Calculated properties

Q: What does MACE-MPA-0 (machine-learned potential) give for ZrTi9Ge6 (Amm2) (under 9 GPa)?
A: The mean atomic volume is 15.6 Å^3/atom.

Task: estimate the TPSS result for WMo5C6 (Amm2) (uniaxial [001] strain of -0.5%).
Answer: mean atomic volume 10.4 Å^3/atom

Q: What does DFT (PBEsol) give for EuPb3 (P4/mmm)?
A: The mean atomic volume is 28.5 Å^3/atom.
Measurements on EuPb3 (Pm-3m) find a volume of 29.74 Å³/atom (diffraction).

Q: What does DFT (PBEsol) give for C15b Be5Au?
A: The mean atomic volume is 9.3 Å^3/atom.
In the lab, Be5Au (F-43m) shows a volume of 9.44 Å³/atom (diffraction).

Q: What does PET-OMat-S (machine-learned potential) give for Ca3Cu2O4Cl2 (I4/mmm) (uniaxial [001] strain of -2.4%)?
A: The mean atomic volume is 14.6 Å^3/atom.

Task: estimate the DFT (PBEsol) result for Nb2AgCu3 (P3m1).
Answer: mean atomic volume 14.5 Å^3/atom

Q: What does DFT (PBEsol) give for HfZrIn6 (I4mm)?
A: The mean atomic volume is 21.6 Å^3/atom.

Task: estimate the PET-MAD-S 1.6 (machine-learned potential) result for GaAlNP (R3m).
Answer: mean atomic volume 15.5 Å^3/atom

Q: What does SevenNet-l3i5 (machine-learned potential) give for YCuOS (P-6m2)?
A: The mean atomic volume is 21.3 Å^3/atom.

Task: estimate the optB88-vdW result for InGaAsSb (R3m) (+3% biaxial strain parallel to (10-10)).
Answer: mean atomic volume 31.6 Å^3/atom

Q: What does DFT-LDA give for wurtzite ZnTe (P63mc)?
A: The mean atomic volume is 27.1 Å^3/atom.
Experimentally, it has a volume of 27.59 Å³/atom (diffraction).

Q: What does MEAM (force field) give for CrFe2 (Fmmm) (+0.5% biaxial strain in the (001) plane)?
A: The mean atomic volume is 11.9 Å^3/atom.

Q: What does PW91 give for Nb3W3PtAl (R3)?
A: The mean atomic volume is 16.7 Å^3/atom.

Q: What does AM05+U give for Ag3NbS4 (P-43m)?
A: The mean atomic volume is 26.5 Å^3/atom.

Task: estimate the r2SCAN meta-GGA result for Fe3O4 (F-43m).
Answer: mean atomic volume 10.6 Å^3/atom
Experiment gives it a volume of 10.56 Å³/atom (diffraction).

Task: estimate the DFT (PBEsol) result for Zr3Si3N8 (C2).
Answer: mean atomic volume 11.8 Å^3/atom

Task: estimate the DFT (PBE) result for LiAlH4 (P-43m) (+0.75% biaxial strain parallel to (110)).
Answer: mean atomic volume 11.3 Å^3/atom
When unstrained LiAlH4 (P21/c) is measured, the volume is 11.47 Å³/atom (diffraction).

Task: estimate the WC result for NbReSi (P-62m).
Answer: mean atomic volume 14.8 Å^3/atom

Task: estimate the WC result for Ga3Sb2As (P3m1).
Answer: mean atomic volume 27.1 Å^3/atom

Task: estimate the PET-OMat-S (machine-learned potential) result for Co2Ni3Cu2 (Cm) (uniaxial [001] strain of +0.8%).
Answer: mean atomic volume 11.1 Å^3/atom

Task: estimate the DFT (PBEsol) result for AgBPb (P63/mmc).
Answer: mean atomic volume 18.7 Å^3/atom

Q: What does r2SCAN meta-GGA give for Cd4SSe2Te (Cm)?
A: The mean atomic volume is 29.4 Å^3/atom.

Q: What does LAK give for Y3Al2InN6 (P31m)?
A: The mean atomic volume is 15.3 Å^3/atom.

Q: What does DFT (PBEsol) give for BaSnN2C2S2Cl2 (Pm)?
A: The mean atomic volume is 21.3 Å^3/atom.